At the BEEF-vdW level, rhombohedral ordered In0.5Al0.5Te (space group R3m) (remark: doubtful: it includes the strain energy of another functional's geometry) shows a formation energy of -0.29 eV/atom.

At the optB86b-vdW level, a Bi substitutional on Se (Bi_Se) in a sheet of Th2S2SeH2 (on 1 of 4 sublattice sites) shows a work function of 6.63 eV.

At the r2SCAN level, the (001) surface of TaAl6 (space group I4/mmm) (14.3 Å film) shows a mean distance to the nearest neighbour of 2.813 Å, a distance between the film's outermost nuclei of 12.48 Å and a shortest distance between two atoms of 2.813 Å.

At the optPBE-vdW level, monoclinic HfZrTaNbSn2 (space group C2) shows a volume of 21.4 Å³/atom.

At the r2SCAN level, Zn substituting for Ga in FePt9Ga2 (space group P4/mmm) (1 in 8) (remark: not the ground state) shows a density of states within about 0.4 eV of the Fermi level of 0.608 states/eV per atom, a spin polarisation near the Fermi level of 5.94 %, a net spin moment of the cell of 20.2 μB and a largest spin moment on one atom of 3.642 μB.

At the PBEsol level, rhombohedral InSnBr3 (space group R-3) shows an elastic constant C44 of 4.22 GPa.

At the r2SCAN level, the (11-20) surface of hexagonal TiAuAl (space group P-6m2) (6.5-Å-thick slab) shows a mean distance to the nearest neighbour of 2.638 Å, a distance between the film's outermost nuclei of 4.728 Å and a shortest distance between two atoms of 2.514 Å.

According to r2SCAN, the (100) surface of perovskite CaNbO3 (8.5-Å-thick slab) has a surface energy of 1.44 J/m2.

In the lab, undoped ScVO4 (I41/amd) shows an optical gap of 3.49 eV (77 K, lowest band of the luminescence excitation spectrum). According to PBEsol0, the neutral O vacancy (Vac_O) in scheelite-type ScVO4 (24-atom simulation cell) (remark: doubtful) has a calculated widest gap near the Fermi level of 3.161 eV.

At the HSE06 level, a Mg substitutional on Sn (Mg_Sn) in tetragonal La6SnBi (space group P4/mmm) (on 1 of 4 sublattice sites) shows a density of states within about 0.4 eV of the Fermi level of 1.029 states/eV per atom.

According to r2SCAN, rhombohedral Ba2Pd3In (space group R-3m) has a lattice constant a of 6.092 Å and a lattice constant c of 13.27 Å.

At the LDA level, the (110) surface of tetragonal TiWCr2N2 (space group P4mm) (8.3-Å-thick slab) shows a work function of 4.27 eV.

According to r2SCAN, CoNiPt2 (space group P4/mmm) (remark: doubtful: it includes the strain energy of another functional's geometry) has an energy of mixing from CoPt and NiPt in the P4/mmm structure of 0.208 meV/atom.

At the SCAN level, a neutral Te interstitial (Te_i) in rhombohedral La8PtAs3Te4 (space group R-3m) (32-atom simulation cell) shows a density of states within about 0.4 eV of the Fermi level of 0.498 states/eV per atom.

At the r2SCAN level, the (110) surface of cubic HfTiMoCo (space group F-43m) (4.4-Å-thick slab) shows a mean distance to the nearest neighbour of 2.472 Å, a distance between the film's outermost nuclei of 2.411 Å and a shortest distance between two atoms of 2.378 Å.

According to LDA, the neutral F vacancy (V_F) (site 3 of 5) in triclinic BaAgF5 (space group P-1) (28-atom host supercell, chemical potentials taken from the elemental phases) (remark: doubtful: it includes the strain energy of another functional's geometry) has a formation energy of 2.07 eV.

At the HSE06 level, the (010) surface of monoclinic Ag2HgSiS3Se (space group Cm) (3.9-Å-thick slab) shows a mean distance to the nearest neighbour of 2.254 Å, a distance between the film's outermost nuclei of 3.721 Å and a shortest distance between two atoms of 2.066 Å.

According to HSE06, the (010) surface of orthorhombic CdZn4Se4Te (space group Imm2) (4.1-Å-thick slab) has a calculated smallest direct gap of 2.382 eV.

At the r2SCAN level, the (001) surface of cubic Ir4InSe8 (space group F-43m) (5.3-Å-thick slab) shows a mean distance to the nearest neighbour of 2.448 Å, a distance between the film's outermost nuclei of 3.215 Å and a shortest distance between two atoms of 2.389 Å.

According to r2SCAN, rhombohedral Na3VTe4 (space group R3m) has a volume of 31.0 Å³/atom.

According to PBEsol, a Fe substitutional on Ni (Fe_Ni) (site 2 of 3) in orthorhombic Sr2Ni4Ga3Sn (space group C222) (on 1 of 12 sublattice sites) has a substitution energy of 1.08 eV.

According to PBEsol, the (010) surface of orthorhombic Ba5ZnIn2 (space group Pbam) (7.1-Å-thick slab) has a work function of 2.21 eV.

According to revTPSS, a two-dimensional (2D) nanosheet of monoclinic SbSe2 (space group C2/m) (1 monolayer) has an electron effective mass of 0.40 m_e.

At the HSE06 level, orthorhombic Fe3RuZn12 (space group Amm2) (remark: not the ground state) shows a magnetic moment of 0.43 μB/atom.